Calculated properties

formula; space group; system; method; remark; result; expt.
Ba₃In₄O₉; R32, #155; -; LAK; doubtful; harmonic mean of the directional hole effective masses 1.638 m0; -
Ge; P4₃2₁2, #96; +0.5% biaxial strain in the (001) plane; r2SCAN+rVV10; -; "harmonic mean of the directional hole effective masses 0.317 m0; ΔE vs. the undeformed cell 0.559 meV/atom; mean in-plane normal stress in the tension-positive convention 0.864 GPa"; unstrained Ge (Fd-3m): hole mass = 0.28 m_e (298 K)
CdAuF5; P-1; -2.25% biaxial strain in the (001) plane; DFT-PBEsol; -; "harmonic mean of the directional hole effective masses 1.912 m0; ΔE vs. the undeformed cell 3.596 meV/atom; mean in-plane normal stress in the tension-positive convention -1.611 GPa"; -
LaLuO₃; P3m1, #156; -1.6% biaxial strain in the (11-20) plane; DFT-r2SCAN; -; harmonic mean of the directional hole effective masses 1.230 m0; -
AgC2N3; Pnma; at 4 GPa; DFT-r2SCAN; -; harmonic mean of the directional hole effective masses 2.336 m0; -
BaO₈Sc₄Sr; P1, #1; -; DFT-r2SCAN; doubtful; harmonic mean of the directional hole effective masses 3.681 m0; -
Mg₂N₃Ta; C2/c, #15; -0.75% uniaxial strain along [010]; DFT-PBEsol; -; "harmonic mean of the directional hole effective masses 0.589 m0; ΔE vs. the undeformed cell 0.233 meV/atom; uniaxial stress (+ tensile, − compressive) -0.747 GPa"; -
2H-WSe2; P63/mmc; +3.38% shear strain between [11-20] and [1-100]; r2SCAN+rVV10; -; "harmonic mean of the directional hole effective masses 0.826 m0; ΔE vs. the undeformed cell 5.883 meV/atom; σ_shear 2.683 GPa"; WSe2 (1H monolayer, P63/mmc): hole mass = 0.42 m_e (monolayer, doped, scanning SET compressibility)
Cd₄STe₄Zn; R3m, #160; -; DFT (LDA); doubtful: the gap is so narrow that the bands may be inverted; harmonic mean of the directional hole effective masses 0.126 m0; -
Al₃BInP₅; R3m, #160; -; DFT (LDA); -; harmonic mean of the directional hole effective masses 0.334 m0; -
C₁₀H₁₄O₄Pt; P1̄, #2; at 6 GPa; DFT-HSE06; doubtful; harmonic mean of the directional hole effective masses 1.287 m0; -
Ag₃F₇Ge; R3m, #160; +1.5% uniaxial strain along [11-20]; DFT-r2SCAN; doubtful; harmonic mean of the directional hole effective masses 6.965 m0; -
MgHgS2; Cm; -; DFT-r2SCAN; -; harmonic mean of the directional hole effective masses 0.482 m0; -
CdPbSSe; Cm, #8; on the lattice of PbHgSSe; DFT-r2SCAN; -; harmonic mean of the directional hole effective masses 0.344 m0; -
BaHfO₈Sb₂; C2/m, #12; -0.75% biaxial strain in the (001) plane; DFT-PBEsol; doubtful; harmonic mean of the directional hole effective masses 3.028 m0; -
Ne; Fm3̄m, #225; -; GLLB-SC; doubtful: the result may owe much to the strain of another method's geometry; harmonic mean of the directional hole effective masses 7.912 m0; -